Calculated properties

According to r2SCAN+rVV10, In2Ge2S3 [R3m] has a volume of 23.7 Å³ per atom.

According to DFT-r2SCAN, MnGe [P6/mmm] has a volume of 15.2 Å³ per atom.

According to DFT-r2SCAN, CuWO3 [P-4] has a volume of 13.5 Å³ per atom.

At the r2SCAN+rVV10 level, monoclinic CuO5SbZr [P21/c] shows a volume of 11.6 Å³ per atom.

According to DFT-r2SCAN, tetragonal IrLiMn2Pt2 [P4/mmm] has a volume of 14.1 Å³ per atom.

According to DFT-r2SCAN, orthorhombic Al2RuSn4 [Cmcm] has a volume of 21.7 Å³ per atom.

According to r2SCAN+rVV10, Ta2WO7 [P21] has a volume of 11.4 Å³ per atom.

At the r2SCAN+rVV10 level, monoclinic AuCrSnTe5 [P21/m] shows a volume of 27.3 Å³ per atom.

At the r2SCAN+rVV10 level, hexagonal Mn2SeTe2 [P63/mmc] shows a volume of 23.7 Å³ per atom.

According to DFT-r2SCAN, rhombohedral C2Li2MgO6 [R-3] has a volume of 9.1 Å³ per atom.

At the DFT-PBEsol level, ScCo2Tl [Pmma] shows a volume of 16.2 Å³ per atom.

According to DFT-r2SCAN, K2O [P63/mmc] has a volume of 19.3 Å³ per atom. Experimentally, K2O (Fm-3m) has a volume of 22.22 Å³/atom (diffraction).

According to DFT-r2SCAN, monoclinic Al2MgO6Ti [P21] has a volume of 9.9 Å³ per atom.

At the DFT-HSE06 level, monoclinic C2Ge3Ni2O12 [C2/m] shows a volume of 10.6 Å³ per atom.

According to r2SCAN+rVV10, orthorhombic HfRu2Te6 [Pnnm] has a volume of 24.9 Å³ per atom.

According to r2SCAN+rVV10, triclinic In2Se5Te [P1] has a volume of 28.4 Å³ per atom.